Simulation summary

PET-OMat-S (machine-learned potential) gives alpha-NaFeO2-type SrHfN2 [R-3m] a bulk modulus of 151 GPa.
PET-OMat-S (machine-learned potential) predicts that HfSiO4 [Cmmm] (uniaxially strained by +1.5% along [001], zero transverse strain) (remark: without LO-TO splitting) has a highest zone-center phonon of 817 cm⁻¹. When unstrained HfSiO4 (I41/amd) is measured, the highest zone-centre phonon is 1018 cm⁻¹ (Raman spectroscopy).
PET-OMat-S (machine-learned potential) predicts that NdFeO3 [Pm-3m] (pressurized to 10 GPa) (remark: not the ground state) has a volume of 10.8 Å³ per atom. Experimentally, NdFeO3 (Pnma) at ambient pressure has a volume of 11.82 Å³/atom (293 K, diffraction).
DFT (r2SCAN) predicts that NbRu2Al [P4/mmm] (remark: doubtful: it includes the strain energy of another functional's geometry) has a formation energy of -0.63 eV per atom.
DFT-PBE predicts that cubic CsHgCl3 has a lattice constant a of 5.401 Å, a density of 4.636 g/cm³, a mean distance to the nearest neighbour of 2.924 Å, a shortest distance from Hg to its first shell of neighbours of 2.700 Å and a longest distance from Hg to its first shell of neighbours of 2.700 Å. In experiments on it, a = 5.45 Å (perovskite, cubic perovskite cell).
DFT (LDA) gives ZrO2 [P4_2/nmc] (remark: doubtful) a hole mass (harmonic mean over directions) of 1.159 m_e.
PET-OMat-S (machine-learned potential) predicts that Ba2CuMoSe6 [I4/m] has a shear modulus (Hill average) of 15.82 GPa, a Young's modulus (Hill average) of 42.44 GPa, an elastic constant C11 of 113.3 GPa, an elastic constant C12 of 37.55 GPa, an elastic constant C13 of 25.50 GPa and an elastic constant C33 of 44.77 GPa.
DFT-PBE predicts that YScSi2O7 [C2] (remark: doubtful) has a hole mass (harmonic mean over directions) of 2.463 m_e.